Calculated properties

- Ga5Al3As8 (R3m), R3m order with 25% unlike pairs: GGA-PBEsol atomic volume 22.8 Å^3/atom
- ZrCrN2 (P-6): rev-vdW-DF2 atomic volume 10.8 Å^3/atom
- SrTeWO6 (P3): PET-OMat-S (machine-learned potential) atomic volume 15.8 Å^3/atom
- TiMoCo (P3m1): r²SCAN atomic volume 14.5 Å^3/atom
- C8H12S4 (P-1): r2SCAN+D3(BJ) atomic volume 11.0 Å^3/atom
- Pt7Al (Fm-3m): GFN1-xTB (tight binding) atomic volume 16.3 Å^3/atom
- C2H5F6N2Sb (P21/c): PET-MAD-S 1.6+D3(BJ) (machine-learned potential) atomic volume 10.9 Å^3/atom; vs observed: volume 11.39 Å³/atom (143 K, diffraction)
- gamma-GaSe (R3m), at 3 GPa: r2SCAN+D3(BJ) atomic volume 22.7 Å^3/atom; vs observed: GaSe (P63/mmc) at ambient pressure: volume 24.24 Å³/atom (diffraction)
- Zr3C2 (P4/mbm): r2SCAN+SOC atomic volume 13.6 Å^3/atom
- Ga3Al5PAs7 (R3m), at 3 GPa: GGA-PBEsol atomic volume 21.7 Å^3/atom
- MgMnRu2 (R-3m): SevenNet-0 (machine-learned potential) atomic volume 14.0 Å^3/atom
- CO2 (C2221): r²SCAN atomic volume 7.9 Å^3/atom; vs observed: CO2 (Pa-3): volume 14.82 Å³/atom (150 K, diffraction)
- VPt2S6 (P-3m1), at 4 GPa: rev-vdW-DF2 atomic volume 16.8 Å^3/atom
- Ti3Mo5 (P4/mmm): GGA-PBEsol atomic volume 15.3 Å^3/atom
- Ti4VIn3 (I4/mmm): HSE atomic volume 17.7 Å^3/atom
- ZrNb3Si2 (Fmm2), +1% biaxial strain in the (010) plane: r²SCAN atomic volume 17.2 Å^3/atom
- C5H10CdN4O4S2 (P212121), at 4 GPa: r2SCAN+D3(BJ) atomic volume 9.5 Å^3/atom
- σ-Ta2Al (P42/mnm), +2.4% biaxial strain in the (110) plane: GGA-PBEsol atomic volume 17.2 Å^3/atom
- monoclinic benzene (C6H6), at 0.5 GPa: HSE06+D3 atomic volume 9.1 Å^3/atom; vs observed: C6H6 (P21/c) at ambient pressure: volume 9.30 Å³/atom (298 K, diffraction)
- UCu2Si2 (I4/mmm): HSE atomic volume 16.2 Å^3/atom; vs observed: volume 15.75 Å³/atom (diffraction)
- C14H18Cu2Cl4N2 (C2/m): SevenNet-l3i5+D3(BJ) (machine-learned potential) (remark: doubtful: it relaxed to a cell whose proportions differ from the given one's by over 8%) atomic volume 10.1 Å^3/atom
- Sr2PdLi (P4/mmm): OFR2 atomic volume 30.4 Å^3/atom
- C6H9N3S2 (P21): r2SCAN+D3(BJ)-ATM atomic volume 11.7 Å^3/atom
- TiPdGe (Pnma), -1.5% biaxial strain in the (100) plane: GGA-PBEsol atomic volume 15.0 Å^3/atom; vs observed: unstrained TiPdGe (P-62m): volume 15.52 Å³/atom (293 K, diffraction)